Formula & Symmetry & expt. & Method & Remark & E_f [eV per atom] \\
\hline
L11 CuNi & - & - & revTPSS & doubtful: it includes the strain energy of another functional's geometry & 0.02 \\
Hf6AlSiC4 & #187 & - & TPSS & doubtful: it includes the strain energy of another functional's geometry & -0.95 \\
HfSn3O8 & #21 & - & r2SCAN+D3(BJ)-ATM & doubtful: it includes the strain energy of another functional's geometry & -2.30 \\
HfTaWN3 & #44 & - & SevenNet-0 (machine-learned potential) & doubtful: it relaxed to a cell whose proportions differ from the given one's by over 8% & -0.88 \\
ordered Sc0.8In0.2N & #166 & - & MACE-MPA-0 (machine-learned potential) & - & -1.50 \\
InGa3Se2S2 & P3m1 & - & MACE-MPA-0+D3(BJ) (machine-learned potential) & - & -0.62 \\
RbK3Cr2F12 & P-4m2 & - & PBE+U & - & -2.97 \\
Rb6TlAlO6 & #8 & - & SevenNet-l3i5 (machine-learned potential) & - & -1.50 \\
Bi2RuFeO6 & R3 & - & PBEsol & - & -1.15 \\
MnFePtNi9 & P3m1 & - & optB88-vdW & doubtful: it includes the strain energy of another functional's geometry & -0.08 \\
NiAgCu4 & Cm & - & PBEsol & - & 0.11 \\
Zr4CoAu & #97 & - & PBE & - & -0.29 \\
HgClI & #115 & - & PET-OMat-S+D3(BJ) (machine-learned potential) & - & -0.68 \\
Pd2Na & #194 & - & PET-MAD-S 1.6 (machine-learned potential) & - & -0.15 \\
2H-WSSe & - & - & PBEsol & doubtful: it includes the strain energy of another functional's geometry & -0.75 \\
Fe13Ge3 & Pm-3m & - & TPSS & doubtful: it includes the strain energy of another functional's geometry & -0.11 \\
HfWN2 & P-6m2 & - & PBEsol & doubtful: it includes the strain energy of another functional's geometry & -1.05 \\
WMo3S8 & P-6m2 & - & LDA & doubtful: it includes the strain energy of another functional's geometry & -1.08 \\
cubic niobium carbide & - & formation enthalpy = -140.7 kJ/mol, or -0.7291 eV/atom (298 K) & rSCAN & - & -0.72 \\
Mn4Pd2AlBi & #8 & - & PET-OMat-S (machine-learned potential) & not the ground state & -0.01 \\
Mg3S2Se & #156 & - & r2SCAN & - & -1.59 \\
Ti2V2Mn2FeCo & #99 & - & PBEsol & - & -0.34 \\
ordered FeSe0.5S0.5 & #26 & - & LDA & - & -0.36 \\
strontium plumbate & #140 & SrPbO3 (Pnma): formation enthalpy = -949.4 kJ/mol, or -1.968 eV/atom (powder, 298.15 K, isoperibol solution calorimetry in 6M HCl) & MACE-MPA-0 (machine-learned potential) & - & -1.86 \\
TiTa2WCo8 & #156 & - & PBEsol & - & -0.22 \\
CoPdNi6 & P4/mmm & - & PBEsol & - & 0.02 \\
Bi2YAlO6 & #123 & - & r2SCAN & - & -1.93 \\
NbRuCoAg & #47 & - & rev-vdW-DF2 & doubtful: it includes the strain energy of another functional's geometry & 0.13 \\
Fe2O3 & R-3c & Fe2O3 (haematite, R-3c): formation enthalpy = -824.2 kJ/mol, or -1.708 eV/atom (298.15 K) & PBEsol & - & -1.28 \\
Al6S7 & #11 & - & LDA & doubtful: it includes the strain energy of another functional's geometry & -0.98 \\
LiBS2 & P3m1 & - & SevenNet-l3i5 (machine-learned potential) & - & -0.52 \\
HfZrCr4N6 & P3m1 & - & PBEsol & - & -0.97 \\